Within SOGGA, monoclinic ordered Sn₀.₂₅Ge₀.₂₅Si₀.₅O₂ [P2/m, No. 10] is found to have a volume of 9.2 Å³/atom. Within r²SCAN+D3(BJ), trigonal ordered CdS₀.₆₂₅Te₀.₃₇₅ [P3m1, No. 156] is found to have a volume of 28.3 Å³/atom. Within HSE03, rhombohedral Cd₂InN [R3̄m, No. 166] is found to have a volume of 19.1 Å³/atom. monoclinic gold monosulfide [C2/m, No. 12] was studied in HSE06+D3, where its volume equals 22.6 Å³/atom. Within r2SCAN, orthorhombic Ir₂MoZr₃ [Cmmm, No. 65] is found to have a volume of 17.9 Å³/atom. rhombohedral Br₂K [R3̄m, No. 166] was studied in optPBE-vdW, where its volume equals 44.1 Å³/atom. Within r2SCAN, trigonal P₂Pd₂Ta [P3̄m1, No. 164] is found to have a volume of 15.7 Å³/atom. Within HSE06, TiHfMoC3 [Imm2] is found to have a volume of 10.7 Å³/atom. monoclinic ordered K₁.₅Na₁.₅H₂F [Cm, No. 8] was studied in r2SCAN, where its volume equals 17.4 Å³/atom. tetragonal BePbSb₂ [I4̄2d, No. 122] was studied in SCAN, where its volume equals 28.8 Å³/atom. Within r2SCAN, TlSbTe2 [R3m] is found to have a volume of 34.7 Å³/atom. Measurements on TlSbTe2 (R-3m) find a volume of 32.93 Å³/atom (diffraction). orthorhombic Ge₂MgS₂Se [Immm, No. 71] was studied in LAK, where its volume equals 21.1 Å³/atom. cubic ordered Sn₀.₁₂₅Si₀.₃₇₅Ge₀.₅ [P4̄3m, No. 215] was studied in r2SCAN, where its volume equals 23.0 Å³/atom. Within MS-PBEl, orthorhombic AlMo₂Rh [Cmmm, No. 65] is found to have a volume of 14.8 Å³/atom. Within LDA, chalcopyrite-type BeP₂Si is found to have a volume of 16.1 Å³/atom. Within r2SCAN, monoclinic strontium pyrotantalate [C2/m, No. 12] is found to have a volume of 17.8 Å³/atom. When Sr2Ta2O7 (Cmc21) is measured, the volume is 13.84 Å³/atom (diffraction). cubic Li₇Zn [Fm3̄m, No. 225] was studied in MS2, where its volume equals 17.6 Å³/atom. Within PBEsol, BeZn4S5 [I-4m2] (-1.2% biaxial strain in the (001) plane) is found to have a volume of 17.9 Å³/atom. Within r2SCAN, monoclinic ordered Ba₀.₃₇₅Sr₀.₆₂₅Sn₂ [Pm, No. 6] is found to have a volume of 35.1 Å³/atom. triclinic AsNa₂PS₄ [P1, No. 1] was studied in r2SCAN, where its volume equals 23.4 Å³/atom. tetragonal AlAsIn₂P₂ [I4̄m2, No. 119] (+1.6% biaxial strain parallel to (001)) was studied in PET-OMAD-S+D3(BJ) (machine-learned potential), where its volume equals 24.0 Å³/atom. Within PBEsol, orthorhombic Cd₂GaNaS₂Se₂ [Fmm2, No. 42] is found to have a volume of 25.4 Å³/atom. monoclinic NTi₂Zn [C2/m, No. 12] was studied in HISS, where its volume equals 12.8 Å³/atom. Within LDA, orthorhombic MoSSe [Pnma, No. 62] is found to have a volume of 16.6 Å³/atom. Within r2SCAN, Mg2Ga3AlO8 [R3m] is found to have a volume of 10.1 Å³/atom. Within HSE06, tetragonal O₂Pb₃Y₆ [I4/mmm, No. 139] is found to have a volume of 24.7 Å³/atom. Within PBEsol, monoclinic AgHfSc [P2₁/m, No. 11] is found to have a volume of 20.0 Å³/atom. Y3GaO6 [Cmc21] (at 4 GPa) was studied in PBEsol, where its volume equals 12.7 Å³/atom. tetragonal AsBaHHg [P4/nmm, No. 129] (-1.5% biaxial strain parallel to (001)) was studied in optB88-vdW, where its volume equals 22.6 Å³/atom. Within r2SCAN, monoclinic C₅Ta₆ [C2/m, No. 12] (+1% biaxial strain parallel to (001)) is found to have a volume of 12.1 Å³/atom. Within PBEsol, monoclinic AsMg₂PSr [Cm, No. 8] is found to have a volume of 23.6 Å³/atom. tetragonal Li₂O₅Sc₂Se₂Sr₃ [I4/mmm, No. 139] was studied in r2SCAN, where its volume equals 16.4 Å³/atom.